Computed values

PrSbTe in P4/nmm | DFT (r2SCAN) (remark: 4f moments left out) | magnetic moment per atom: 0.00 μB/atom
Hf3O3N2 in Cmc2_1, neutral vacant Hf site (VHf), μ_Hf at the Hf-rich limit | DFT (r2SCAN) | ΔE_f: 10.40 eV
Al3Ga5GeO14 in P1 | DFT (r2SCAN) | atomic volume: 9.3 Å³/atom
BO in R-3m | hybrid DFT (HSE06) | calculated minimum direct band gap: 5.08 eV
magnesium nickel germanide MgNi2Ge2 in I4/mmm | DFT (r2SCAN) | calculated band gap: 0.00 eV
Be2Si2As3P in C2 | hybrid DFT (HSE06) | calculated minimum direct band gap: 1.65 eV | calculated E_g (with SOC): 1.51 eV
CaSnN2 in R-3m | hybrid DFT (HSE06) | calculated minimum direct band gap: 2.90 eV | calculated E_g (with SOC): 2.84 eV; vs experimental value: band gap = 2.3 eV (UV-vis diffuse reflectance)
magnesium tungsten nitride MgWN2 in P3_1 | hybrid DFT (HSE06) | calculated band gap: 1.98 eV